We ran MACE-MPA-0 (machine-learned potential) on tetragonal PbSnO₂Se [I4mm, No. 107] (at 6 GPa) and found that its volume per atom is 17 Å³/atom.

We ran GGA-PBEsol on cubic caesium lead iodide [Pm3̄m, No. 221] and found that its E_f is -1.2 eV atom⁻¹. Experiment gives CsPbI3 (Pnma) a formation enthalpy of -538.9 kJ/mol (solution calorimetry in DMSO).

We ran PET-OMAD-S (machine-learned potential) on cubic Sc₃GaGe [Pm3̄m, No. 221] and found that its E_f is -0.2 eV atom⁻¹.

We ran MS2 on orthorhombic Ta₃TiC₄ [Cmmm, No. 65] and found that its E_f is -0.7 eV atom⁻¹.